DFT results

crystal	symmetry	theory	theoretical bandgap energy [eV]	experiment
IrCu	#65	GGA-PBE	0.00	-
CuBiSCl<sub>2</sub>	#63	MS2	0.74	band gap 1.44 eV (polycrystal, optical transmission)